Calculated properties

Au3Pd5Sn8 in Pm by MACE-MPA-0 (machine-learned potential) → bulk modulus B_0 84 GPa
tetragonal Ba₂BiTaO₆ in No. 123, at 2.5 GPa by PET-OMat-S (machine-learned potential) → volume per atom 16.0 Å3/atom
monoclinic FeMoSi₂ in No. 4 by MACE-MPA-0 (machine-learned potential) → volume per atom 13.0 Å3/atom
trigonal Co₂Pd in No. 164, (0001)-plane biaxial strain: -3%, cell clamped out of plane by MEAM (force field) → strain energy 39.04 meV/atom, mean in-plane stress σ_∥ (positive = tensile) -18.33 GPa
tetragonal W₄Nb in No. 139 by PET-OMat-S (machine-learned potential) → E_f -0.04 eV per atom
orthorhombic HfTaSiO₆ in No. 44 by DFT-PBEsol → volume per atom 9.6 Å3/atom
trigonal ZrSi₇C₈ in No. 156 by GLLB-SC → hole conductivity effective mass (directional harmonic mean) 0.429 m₀
hexagonal BiSe in No. 186 by PBE+D3(BJ) → volume per atom 29.9 Å3/atom [expt.: BiSe (Fm-3m): volume = 26.87 Å³/atom (diffraction)]
hexagonal V₃NbS₄Se₄ in No. 187 by DFT-PBE (remark: doubtful: it includes the strain energy of another functional's geometry) → E_f -0.87 eV per atom
orthorhombic Hf₂AlB₂ in No. 65 by SevenNet-l3i5 (machine-learned potential) → volume per atom 13.3 Å3/atom
rhombohedral ordered Na₀.₅Li₀.₅TaO₃ in No. 146, (101̄0) in-plane biaxial strain of -1% by DFT-PBE → volume per atom 11.5 Å3/atom
tetragonal HgInGaTe₄ in No. 82 by DFT-PBE → E_f -0.30 eV per atom
BiSbSe2Te, sheet, +4% uniaxial strain along a shortest lattice vector by PET-MAD-S 1.6+D3(BJ) (machine-learned potential) → strain energy 7.678 meV/atom, 2D uniaxial stress σ (positive in tension) 1.940 N/m
rhombohedral FeNi₃S₈ in No. 148 by DFT-PBEsol → volume per atom 13.7 Å3/atom
tetragonal TaP in No. 109, uniaxially strained by -1.6% along [100] by PET-OMAD-S (machine-learned potential) → strain energy 2.821 meV/atom, uniaxial stress σ (positive in tension) -3.718 GPa
Co5Pd3Pb2Ge2 in Pmm2, at 4.5 GPa by RPBE → N(E) within ~0.4 eV of E_F 0.946 states/eV per atom, DOS spin polarization near E_F -24.36 %, maximum local spin moment 1.201 Bohr magnetons